DFT results

Q: What does HSE06+D3 give for tetragonal potassium tetrafluorobromate (space group I4/mcm, tetragonal)?
A: The magnetization M is 0.00 μ_B/atom.

Q: What does a photodiode's simulation (drift-diffusion, with HSE06's gap and AMSET on r2SCAN's bands) give for GeO2 (space group Fdd2)?
A: The bandwidth-efficiency product (BEP) is 0.00 GHz.

Task: estimate the DFT-r2SCAN result for a monoclinic In$_8$Ba$_8$O$_{19}$(010) slab (space group Cm, monoclinic).
Answer: γ$_{surf}$ 0.93 J/m2

Task: estimate the DFT-HSE06 result for rhombohedral CuLuO$_2$ (space group R$\bar{3}$m, rhombohedral).
Answer: BTE-calculated a-axis lattice thermal conductivity κ$_L$ at T = 300 K at the HSE06 level 22.40 W/m·K, HSE06-BTE κ$_l$ ∥ b at 300 K 22.40 W/m·K, HSE06 κ$_{ph}$(300 K) along the crystallographic c axis from the Peierls–Boltzmann equation 33.19 W/m·K, κ-weighted median phonon MFP (HSE06, BTE, 300 K) 199.0 nm, directionally averaged lattice thermal conductivity κ$_L$ of the isotopically pure crystal at 300 K from the HSE06 phonon BTE 26.32 W/m·K and fractional four-phonon scattering rate Γ$_4$/Γ$_{tot}$ of heat-carrying phonons at 300 K from the HSE06 Boltzmann transport equation (BTE) 8.4 %

Task: estimate the DFT-HSE06 result for orthorhombic calcium selenate (space group Pbcn, orthorhombic).
Answer: calculated VBM–CBM gap 4.25 eV

Task: estimate the DFT (r2SCAN+U) result for SrNi4O8 (space group R-3m) (start: r²SCAN+U).
Answer: energy gap E$_g$ of the r²SCAN+U calculation used as input to G₀W₀ 0.57 eV

Task: estimate the DFT-r2SCAN result for the (110) surface of Sc6Ni2Pd (space group Immm) (no spin).
Answer: vacuum work function 3.39 eV

Task: estimate the an optimally tuned hybrid with spin-orbit coupling result for tetragonal ordered Hg$_{0.25}$Zn$_{0.75}$Te (space group I$\bar{4}$2m, tetragonal).
Answer: calculated VBM–CBM gap 1.59 eV

Task: estimate the r2SCAN+rVV10 result for tetragonal La$_4$Sb$_2$Te (space group I4/mmm, tetragonal).
Answer: crystallographic density D$_x$ 6.55 g cm⁻³, energy relative to competing phases 24 meV/atom, cohesive energy (E$_{coh}$) 5.00 eV/atom and Fermi-level density of states 0.67 per eV per atom

Task: estimate the DFT-r2SCAN result for a monoclinic NbMgLaSrO$_6$(11$\bar{3}$) slab (space group Pc, monoclinic).
Answer: γ$_{surf}$ 1.32 J/m2

Q: What does DFT-r2SCAN give for tetragonal Ga$_3$Ag$_7$Li$_2$ (space group I4/mmm, tetragonal)?
A: The magnetization M is 0.00 μ_B/atom.

Task: estimate the r2SCAN+rVV10 result for orthorhombic barium monosilicide (space group Cmcm, orthorhombic).
Answer: magnetization M 0.00 μ_B/atom

Q: What does r2SCAN+rVV10 give for monoclinic YLi$_5$S$_4$ (space group C2/m, monoclinic)?
A: The volume is 17.2 Å3/atom.

Q: What does r2SCAN+rVV10 give for monoclinic silicon monoselenide (space group P2$_1$/c, monoclinic) (temperature: 300)?
A: The κ$_{ph}$ ∥ c (300 K, BTE, r2SCAN) is 9.93 W/m·K.

Q: What does DFT-r2SCAN give for SrCrReO6 (space group P312)?
A: The magnetization M is 0.00 μ_B/atom.

Task: estimate the DFT-HSE06 result for tetragonal CdRb$_2$GeTe$_4$ (space group I$\bar{4}$2m, tetragonal).
Answer: calculated VBM–CBM gap 1.30 eV

Task: estimate the an independent-particle absorption spectrum (r2SCAN, shifted to G0W0's gap) result for tetragonal InAuSe$_2$ (space group I$\bar{4}$2m, tetragonal) (gap: G0W0, wavelength: 248, thickness: 500).
Answer: calculated energy of the absorption threshold above the fundamental gap 0.37 eV, refractive index at 248 nm 2.98 and birefringence value (Δn) at λ = 248 nm 0.140

Task: estimate the DFT-r2SCAN result for rhombohedral RuCr$_8$ (space group R$\bar{3}$, rhombohedral).
Answer: volume 13.0 Å3/atom

Task: estimate the DFT-r2SCAN result for cubic OsZnBa$_2$O$_6$ (space group Fm$\bar{3}$m, cubic).
Answer: heat of formation -2.15 eV/atom

Q: What does DFT-r2SCAN give for monoclinic In$_3$AsP$_2$ (space group Cc, monoclinic)?
A: The CBM effective mass is 0.06 m_e.

Q: What does vdW-DF3-opt2 give for Ta2Sn (space group I4/mmm)?
A: The crystallographic density D$_x$ is 14.07 g cm⁻³, the energy relative to competing phases is 30 meV/atom and the Fermi-level density of states is 0.43 per eV per atom.

Q: What does phonons at Γ and the response to a field (r2SCAN+rVV10) give for tetragonal MgAg$_2$GeSe$_4$ (space group I$\bar{4}$, tetragonal)?
A: The low-frequency dielectric constant used as input to AMSET is 9.5 and the effective PO phonon energy ħω_PO is 22 meV.

Task: estimate the DFT-r2SCAN result for a hexagonal TcSc$_3$(11$\bar{2}$2) slab (space group P6$_3$/mmc, hexagonal) (remark: perhaps lowered by a distortion).
Answer: γ$_{surf}$ 1.19 J/m2

Q: What does DFT-HSE06 give for monoclinic RuLaBa$_2$O$_6$ (space group C2/m, monoclinic)?
A: The calculated VBM–CBM gap is 2.42 eV.

Task: estimate the DFT-r2SCAN result for cubic Os$_{17}$Re$_{12}$ (space group I$\bar{4}$3m, cubic).
Answer: compression modulus 355 GPa

Task: estimate the DFT-r2SCAN result for rhombohedral Ni$_3$Cu$_2$Se$_8$ (space group R$\bar{3}$m, rhombohedral).
Answer: magnetization M 0.00 μ_B/atom

Q: What does DFT-r2SCAN give for Sc3O4Br (space group Cmcm)?
A: The crystallographic density D$_x$ is 4.11 g cm⁻³, the energy relative to competing phases is 28 meV/atom and the cohesive energy (E$_{coh}$) is 6.61 eV/atom.

Q: What does DFT-HSE06 give for monoclinic Al$_2$ZnSe$_2$S$_2$ (space group C2, monoclinic)?
A: The BTE-calculated a-axis lattice thermal conductivity κ$_L$ at T = 300 K at the HSE06 level is 9.08 W/m·K, the HSE06-BTE κ$_l$ ∥ b at 300 K is 12.20 W/m·K, the HSE06 κ$_{ph}$(300 K) along the crystallographic c axis from the Peierls–Boltzmann equation is 9.83 W/m·K, the κ-weighted median phonon MFP (HSE06, BTE, 300 K) is 156.8 nm, the directionally averaged lattice thermal conductivity κ$_L$ of the isotopically pure crystal at 300 K from the HSE06 phonon BTE is 11.01 W/m·K and the fractional four-phonon scattering rate Γ$_4$/Γ$_{tot}$ of heat-carrying phonons at 300 K from the HSE06 Boltzmann transport equation (BTE) is 6.4 %.

Task: estimate the DFT-r2SCAN result for orthorhombic ZrLu$_2$O$_5$ (space group Cmcm, orthorhombic).
Answer: magnetization M 0.00 μ_B/atom

Task: estimate the DFT-r2SCAN result for cubic Be$_{13}$Sc (space group Fm$\bar{3}$c, cubic).
Answer: heat of formation -0.17 eV/atom

Q: What does DFT-r2SCAN give for orthorhombic MgSiN2 (space group Pna21) (temperature: 300)?
A: The max. principal κ$_L$ (300 K, BTE, r2SCAN) is 61.32 W/m·K, the r2SCAN-BTE orientationally averaged lattice thermal conductivity at 300 K in the isotopically pure limit is 60.76 W/m·K, the τ$_{4ph}$⁻¹/τ$_{tot}$⁻¹ for heat-carrying modes (r2SCAN-BTE, T = 300 K) is 2.0 %, the phonon mean free path at which the normalized cumulative κ$_L$ reaches 0.5 (BTE with r2SCAN, T = 300 K) is 212.8 nm, the lattice thermal conductivity κ$_a$ at 300 K from r2SCAN BTE calculations is 54.13 W/m·K and the b-axis lattice thermal conductivity at 300 K from the Boltzmann transport equation with r2SCAN is 61.32 W/m·K.
In experiments on MgSiN2 (Pna21), the thermal conductivity is 23 W/(m K) (polycrystal, 300 K).

Q: What does PBE0 give for tetragonal Cu$_2$BaO$_2$ (space group I4$_1$/amd, tetragonal)?
A: The heat of formation is -1.45 eV/atom.